Calculated properties

At the PBEsol level, ordered Ta0.4Nb0.6N (No. 187) (+1.2% isotropic strain within the (0001) plane) shows a volume per atom of 10.9 Å3/atom. According to PBE, Ba2TiSnO6 (Pmm2) (+1.5% uniaxial strain along [001]) has an E(ε) − E(0) of 1.160 meV per atom and a σ (uniaxial, tension positive) of 1.927 GPa. At the LDA level, WMoSe2Te2 (Pm) shows a density of states N(E) averaged over approximately EF ± 0.4 eV of 0.309 states/eV per atom. According to PET-OMat-S (machine-learned potential), Ruddlesden-Popper Sr2TiO4 (uniaxial strain ∥ [100]: -1%) has an E(ε) − E(0) of 0.933 meV per atom and a σ (uniaxial, tension positive) of -2.148 GPa. According to GLLB-SC, HfZrI4Cl4 (P2) (remark: doubtful) has an electron effective mass of 1.86 mₑ. At the PBEsol level, Ge1 N4 Si2 (No. 11) (+1% isotropic strain within the (010) plane) shows a length of lattice vector a of 7.825 angstrom, a cell parameter along the b axis of 2.952 angstrom, a cell length c of 7.851 angstrom, a D_calc of 3.894 g cm⁻³, a ⟨dNN⟩ of 1.759 angstrom and a shortest Si–neighbor distance in the first coordination shell of 1.744 angstrom. At the PBEsol level, As6 Ga5 In1 (No. 156) shows a D_calc of 5.356 g cm⁻³, a ⟨dNN⟩ of 2.470 angstrom, a length of lattice vector a of 4.039 angstrom, a cell length c of 20.04 angstrom and an average nearest-neighbor distance at the 4-coordinate As site of 2.485 angstrom. According to PBE, I1 In1 Na1 P1 (No. 160) has an electron effective mass of 0.37 mₑ. At the PET-MAD-S 1.6+D3(BJ) (machine-learned potential) level, BP (R-3m) shows a G_Hill of 156.1 GPa, a VRH-averaged elastic modulus E of 357.8 GPa, a C11 of 402.4 GPa, a C12 of 68.79 GPa, a C13 of 40.00 GPa and a C33 of 414.3 GPa. In experiments on BP (F-43m), the shear modulus is 136 GPa and the Young's modulus is 324 GPa. According to PBE, Ru2RhNiAl4 (R-3m) has a ΔEf of -0.80 eV atom⁻¹. At the HSE06 level, HgInAlTe4 (I-4) (+2.4% uniaxial strain along [110]) shows a calculated direct gap Eg,dir of 1.623 eV. At the MACE-MPA-0 (machine-learned potential) level, In1 O3 Y1 (No. 155) shows a ΔEf of -2.67 eV atom⁻¹. According to PBEsol, Co1 Ni2 Si6 (No. 164) (biaxially strained by -4.5% in the (0001) plane, cell otherwise fixed) has a ⟨dNN⟩ of 2.227 angstrom, a shortest Co–neighbor distance in the first coordination shell of 2.218 angstrom and a maximum distance from Co to its first-shell neighbors of 2.241 angstrom. According to LDA, B3 AgBr (+0.5% isotropic strain within the (001) plane) has a mh* (harmonic average over directions) of 0.492 mₑ. Measurements on unstrained AgBr (Fm-3m) find a hole mass of 0.79 m_e (single crystal, polaron mass; one of two values from band anisotropy, cyclotron resonance). At the r2SCAN level, Cd2 Mn1 O4 (No. 69) (under 2.5 GPa) shows a calculated bandgap energy of 0.77 eV. At the SCAN level, ordered Hf0.25Ti0.75O2 (No. 21) (remark: doubtful) shows a mh* (harmonic average over directions) of 2.449 mₑ. At the PBEsol level, D022 VNi3 (under 6 GPa) shows a volume per atom of 10.5 Å3/atom. When VNi3 (I4/mmm) at ambient pressure is measured, the volume is 11.31 Å³/atom (diffraction). At the PBE level, BaPb (Cmcm) (+0.8% biaxial strain in the (001) plane) shows a density of states N(E) averaged over approximately EF ± 0.2 eV of 0.432 states/eV per atom. According to MACE-MPA-0 (machine-learned potential), an isolated sheet of Se4 Ta1 W1 (uniaxial strain εxx = +2.4%, x ∥ shortest lattice vector) has an E(ε) − E(0) of 4.646 meV per atom and a uniaxial stress (tension positive) of 1.903 N/m. At the rigid-ion Morse (force field) level, O6 Sn1 Ti2 (No. 21) shows a G_Hill of 12.92 GPa and a VRH-averaged elastic modulus E of 36.86 GPa. According to PBE, B3 Cr2 W1 (No. 12) has a volume per atom of 9.1 Å3/atom. At the PBEsol level, CdZnSn2O6 (R3) shows an electron effective mass of 0.17 mₑ. According to PET-OMat-S (machine-learned potential), Ir2 Pd1 (No. 139) (+1.6% isotropic strain within the (001) plane) has an E(ε) − E(0) of 9.076 meV per atom and a mean in-plane normal stress in the tension-positive convention of 6.023 GPa. At the r²SCAN+D3(BJ) level, an isolated sheet of Se1 Te1 W1 (under an in-plane biaxial strain of +1%) shows a mh* (harmonic average over directions) of 0.478 mₑ, an E(ε) − E(0) of 2.771 meV per atom and a mean normal membrane stress (tension positive) of 1.284 N/m. According to PBE, β-NaS (P63/mmc) (-1.5% biaxial strain in the (11-20) plane) has a calculated direct gap Eg,dir of 1.308 eV. According to PBE, YLuRu6C4 (P6/mmm) (+1.5% biaxial strain in the (0001) plane) has a density of states N(E) averaged over approximately EF ± 0.4 eV of 0.474 states/eV per atom. At the PBEsol level, BaCaW2O8 (I-4) shows a calculated bandgap energy of 4.25 eV. According to PBE, an isolated sheet of Hf1 Se2 Te2 Ti1 (same cell size and shape as HfZrSe2Te2) has a ⟨dNN⟩ of 2.707 angstrom, an out-of-plane distance between the outermost atoms of 3.607 angstrom and an average nearest-neighbor distance at the 6-coordinate Ti site of 2.698 angstrom. According to LDA, Ni1 Sn2 Zn1 (No. 164) (under 2.5 GPa) has a density of states N(E) averaged over approximately EF ± 0.2 eV of 0.357 states/eV per atom and a mean Fermi velocity ⟨vF⟩ of 9.345 10⁵ m/s. According to PET-OMat-S (machine-learned potential), Pt1 Si2 Zr1 (No. 31) has a G_Hill of 54.69 GPa, a VRH-averaged elastic modulus E of 146.4 GPa, a polycrystalline Poisson's ratio ν (Hill average) of 0.338, an isotropic aggregate VP of 5.003 km/s, a polycrystalline shear wave velocity of 2.473 km/s and a Debye temperature derived from elastic moduli of 328.7 K. At the PBE level, CdHgZn2Se4 (P3m1) (+2% biaxial strain in the (11-20) plane) shows a strain along the (11-20) plane normal of -1.789 %. According to PET-OMat-S (machine-learned potential), Nb2GaC MAX phase (P63/mmc) has a volume per atom of 14.8 Å3/atom.